Simulation summary

Formula  Symmetry  Case  Functional  Remark  Result  expt.
Li6NiV2F18  C2/m  -  PBE+U  -  largest local magnetic moment (spin contribution) 1.820 μB  -
Mg₃CdTe₄  P4̄3m  +3.38% shear strain between [001] and [110]  HSE06@PBE  -  computed energy band gap 2.40 eV  Mg3CdTe4 (alloy, F-43m): band gap = 2.8 eV (film)
hcp Cd  -  -  GGA-PBEsol  -  volume 21.1 Å³ per atom  volume = 21.59 Å³/atom (diffraction)
W₂Mo₂SeTe₇  Pm  +2.25% shear strain between [010] and [001]  r2SCAN+rVV10  -  DOS within ~0.4 eV of E_F 0.247 states/eV per atom; energy relative to the unstrained structure 0.835 meV per atom; shear stress τ 0.458 GPa  -
GeSi₅C₆  P3m1  +3% uniaxial strain along [11-20], other dimensions held  GGA-PBEsol  -  nearest-neighbor distance averaged over all atoms 1.900 Å; min. C–1NN distance 1.891 Å; distance from C to its farthest first-shell neighbor 1.992 Å  -
RhSi  P2₁/c  -  TPSS  doubtful: the average over energy may be far from the value at the Fermi level itself, and can even change the other way  DOS within ~0.2 eV of E_F 0.095 states/eV per atom  -
Ru₃Co₄Ni  Amm2  -  SevenNet-l3i5 (machine-learned potential)  -  shear modulus (VRH average) 79.02 GPa; isotropic Young's modulus in the Voigt–Reuss–Hill (VRH) scheme 212.1 GPa  -
Bi₂Se₃  -  2D sheet  GGA-PBEsol  -  average two-dimensional elastic modulus E_2D 25.39 N/m  -
TaW  Cmme  -  optB88-vdW  -  DOS within ~0.2 eV of E_F 0.712 states/eV per atom; mean Fermi speed 5.841 10⁵ m/s  -
In₅Sn  R32  +1% biaxial strain in the (0001) plane  GGA-PBEsol  doubtful: the k-mesh, or the interpolation on it, may be too coarse  DOS within ~0.2 eV of E_F 0.489 states/eV per atom  -
B₂SbAs  P4̄m2  -  DFT-LDA  -  volume 15.6 Å³ per atom  -
TaMoS₃Se  P3m1  -  RPBE  -  DOS within ~0.2 eV of E_F 0.419 states/eV per atom  -